Simulation summary

When a (110) slab of Fe3Co2Al (P4/mmm) (3.9 Å thick layer) is calculated with MACE-MPA-0 (machine-learned potential), the E_surf is 1.99 J/m². We ran DFT (r2SCAN) on a (10-10) slab of Au5CuSn6 (P-3m1) (11.2 Å thick layer) (remark: doubtful: it includes the strain energy of another functional's geometry) and found that its E_surf is 0.70 J/m². Experimentally, bulk Fe (Im-3m) has a band gap of 0 eV (a metal, no gap). We ran AM05 on the (110) surface of bcc Fe (Im-3m) (9.9 Å film) and found that its theoretical band gap is 0.00 eV. When the (110) surface of vacancy-ordered double perovskite Cs2WCl6 (Fm-3m) (10.7 Å film) is calculated with DFT (r2SCAN), the work function is 4.24 eV. We ran DFT-LDA on the Nb(Pb) defect in TiPbS2Se2 (P3m1) (1/4 substitution) and found that its DOS within ~0.4 eV of EF is 0.444 states/eV per atom. When the neutral V(S) defect (site 2 of 6) in Cd5HgS6 (P3m1) (36-atom host supercell, chemical potentials taken from the elemental phases) is calculated with PBE+D3(BJ) (remark: doubtful: it includes the strain energy of another functional's geometry), the formation enthalpy is 2.34 eV. When a (010) slab of ThWB4 (Cmmm) (4.8 Å thick layer) is calculated with DFT (PBEsol), the E_surf is 2.73 J/m². When Cd4HgS5 (R3m) is calculated with DFT (PBE), the C13 is 36.23 GPa, the C33 is 86.74 GPa and the C44 is 14.62 GPa.